LiSbO2 (No. 99), 2D form, 1 monolayer | rev-vdW-DF2 | energy of cleavage: 0.19 J/m2
GeSiN2O (P21), (100) surface, 14.4 Å film | LDA | valence band maximum below the vacuum level: 7.19 eV
matlockite (PbFCl), (100) slab, 10.2 Å thin film | HSE06@PBE | valence band maximum below the vacuum level: 7.12 eV
Sr2SnBiP2 (P4mm) | r2SCAN | G_VRH: 25.35 GPa | Hill-averaged Young's modulus: 64.11 GPa | second-order elastic constant C11: 78.98 GPa | second-order elastic constant C12: 43.12 GPa | second-order elastic constant C13: 13.66 GPa | second-order elastic constant C33: 108.9 GPa
rutile-type ZrO2 (001) (No. 136), 4.8 Å thin film | PBEsol | electron affinity χ: 2.14 eV; vs experiment: ZrO2 (phase not stated): electron affinity = 2.5 eV
CaLa2S4 (No. 122), substitutional Na impurity at the Ca site (Na_Ca), 1-in-4 replacement | LDA | substitutional energy: 3.25 eV
Ga2AlN3 (No. 71), substitutional Ti impurity at the Ga site (Ti_Ga), 1-in-10 replacement | PBE (remark: doubtful: the moment doesn't fit the electron count, so bands are partly filled on this k-mesh) | theoretical largest energy gap near the Fermi level: 1.763 eV | theoretical occupied-unoccupied gap: 0.000 eV; vs experiment: Ga2AlN3 (alloy, P63mc): band gap = 4.09 eV (film, photoluminescence peak)
CsO (No. 71) | HSE03 | theoretical band gap E_g: 2.96 eV
CdZnSe2 (No. 26) | PBEsol | bulk elastic modulus: 58 GPa
Sn3SiGe4 (No. 215) | PET-MAD-S 1.6 (machine-learned potential) | ΔH_f: 0.05 eV per atom
CaSiTe3 (No. 160), 2D form, 2-layer | rev-vdW-DF2 | DOS near E_F (about ±0.2 eV): 0.684 states/eV per atom
Be2AlGa3O8 (No. 6) | PBE | calculated density: 3.988 g/cm^3 | mean nearest-neighbour distance: 1.738 Å | lattice parameter a: 7.760 Å | lattice parameter b: 3.017 Å | lattice parameter c: 7.785 Å | angle between the a and c axes of the conventional cell: 119.2 deg
CrMo3C2N2 (No. 164) | PBEsol (remark: doubtful) | lattice parameter a: 2.823 Å | lattice parameter c: 11.00 Å | calculated density: 8.569 g/cm^3 | mean nearest-neighbour distance: 2.120 Å | smallest interatomic separation: 2.071 Å
wurtzite SiGe | PBE | lattice parameter a: 3.953 Å | lattice parameter c: 6.524 Å | calculated density: 3.789 g/cm^3 | mean nearest-neighbour distance: 2.425 Å | minimum pair distance r_min (H atoms omitted): 2.425 Å
Pb3Sn2SSe4 (No. 160) | r2SCAN (remark: doubtful: the gap is so narrow that the bands may be inverted) | hole conductivity effective mass (directional harmonic mean): 0.088 m_0
InAlO3 (11-20) (No. 161), 5.1 Å thin film | revPBE+D3(BJ) | electron affinity χ: 4.31 eV